With PBEsol+SOC, we obtain for InAl2P3 in Imm2 a calculated minimum direct band gap of 1.547 eV. Calculations on antifluorite Na2S in Fm-3m (+2% equibiaxial strain in (001)) with PET-OMAD-S (machine-learned potential) yield a cell volume per atom of 23.6 Å^3/atom. When unstrained Na2S (Fm-3m) is measured, the volume is 23.39 Å³/atom (diffraction). With r²SCAN, we obtain for gamma-CuTi-type TiAg (+3% biaxial strain parallel to (001), zero out-of-plane strain) a DOS within ~0.2 eV of EF of 0.420 states/eV per atom, an orientationally averaged unscreened plasma frequency of 4.159 eV, an in-plane Drude plasma frequency of 4.607 eV, a ħω_p,c of 3.073 eV, a mean ρ0 × λ over crystal directions of 19.96 10⁻¹⁶ Ω m² and a (ρλ)_ab of 17.20 10⁻¹⁶ Ω m². With PET-OMat-S (machine-learned potential), we obtain for HfNiGe in F-43m a bulk elastic modulus of 142 GPa. Calculations on MgZnSe2 in P3m1 with GGA-PBEsol yield a long-wavelength index of refraction (isotropic average) of 2.445. Calculations on nitratine (NaNO3) in R-3c with MACE-MPA-0 (machine-learned potential) yield a formation energy per atom of -1.12 eV/atom. When it is measured, the formation enthalpy is -467.85 kJ/mol (298 K). Calculations on In2NSb in R3m (on the lattice of In2NAs) with GGA-PBEsol yield a ρλ along the c-axis of 36.81 10⁻¹⁶ Ω m². With HSE06@PBE, we obtain for wurtzite AlN in P63mc a calculated minimum direct band gap of 5.525 eV. In the lab, it shows a band gap of 6.23 eV (wurtzite, direct). Calculations on antifluorite Li2S in Fm-3m with GGA-PBE yield a cell volume per atom of 15.5 Å^3/atom. Experiment gives it a volume of 15.62 Å³/atom (diffraction). Calculations on Ni3Ti2S2 in R-3m with r²SCAN yield an elastic stiffness c33 of 275.2 GPa, an elastic stiffness c44 of 73.48 GPa, a ν_VRH of 0.313, an isotropic aggregate VP of 6.012 km/s, a transverse acoustic velocity vT in polycrystalline form of 3.137 km/s and a Debye temperature from elastic constants of 439.7 K. With HSE06@PBE, we obtain for MgZnO2 in R-3m (+1.6% uniaxial strain parallel to [1-100]) a calculated band gap of 4.38 eV. In experiments on Mg0.5Zn0.5O (alloy), the band gap is 4.5 eV (film, metastable solid solution). Calculations on Ag2O in P-3m1 (at the lattice parameters of Ti2O) with r²SCAN yield a calculated band gap of 0.00 eV. When unstrained Ag2O (Pn-3m) is measured, the band gap is 1.2 eV. With rSCAN, we obtain for CsCl-type CaPd (remark: doubtful: it includes the strain energy of another functional's geometry) a formation energy per atom of -0.65 eV/atom. With r²SCAN, we obtain for TaRhAl2 in P4/mmm a formation energy per atom of -0.51 eV/atom. With r²SCAN, we obtain for NbTiCN in P3m1 (remark: without LO-TO splitting) a maximum zone-center phonon frequency (no LO-TO splitting) of 609 cm^-1. With GGA-PBEsol, we obtain for rock salt PbSe in Fm-3m a cell volume per atom of 28.3 Å^3/atom. As measured, it has a volume of 28.45 Å³/atom (120 K, diffraction).